Calculated properties

Experimentally, unstrained WS2 (P63/mmc) has a band gap of 1.35 eV (indirect). Calculations on 2H-tungsten(IV) sulfide (shear strain of +4.5% between the [0001] and [1-100] directions) with rVV10 yield a computed VBM–CBM gap of 0.94 eV.

With HSE, we obtain for rhombohedral CsNbO3 (cesium metaniobate) (R3m) a computed VBM–CBM gap of 4.83 eV.

With HSE06+D3(BJ), we obtain for trigonal ordered PtSe0.5S1.5 (P-3m1) a computed VBM–CBM gap of 0.87 eV.

Calculations on TaIr (P4/mmm) with rMS-RPBEl yield a computed VBM–CBM gap of 0.00 eV.

With HSE, we obtain for monoclinic Mg2BN2Br (C2/c) a computed VBM–CBM gap of 4.61 eV.

With DD-r²SCANH, we obtain for Ba2Se2S (Cmc21) a computed VBM–CBM gap of 3.01 eV.

With OFR2, we obtain for tetragonal GaRh2CaSi (I4mm) (under an applied pressure of 15 GPa) a computed VBM–CBM gap of 0.00 eV.

With HSE, we obtain for tetragonal Cu2AgI4 (P-42m) a computed VBM–CBM gap of 0.00 eV.

Calculations on tetragonal Ag2MgSiTe4 (I-4) with HSE yield a computed VBM–CBM gap of 1.80 eV.

With GGA-PBEsol, we obtain for tetragonal ZnIrMo (P4mm) a computed VBM–CBM gap of 0.00 eV.

With PBE0, we obtain for trigonal CaSrNBr (P-3m1) (lattice fixed to that of SrCaNI) a computed VBM–CBM gap of 3.31 eV.

When In0.8Al0.2P (P63mc) is measured, the band gap is 1.8 eV (nanostructure, 300 K, broad cathodoluminescence peak assigned to the shell). With HSE, we obtain for rhombohedral ordered In0.8Al0.2P (R3m) (lattice fixed to that of In4AlAs5) a computed VBM–CBM gap of 1.09 eV.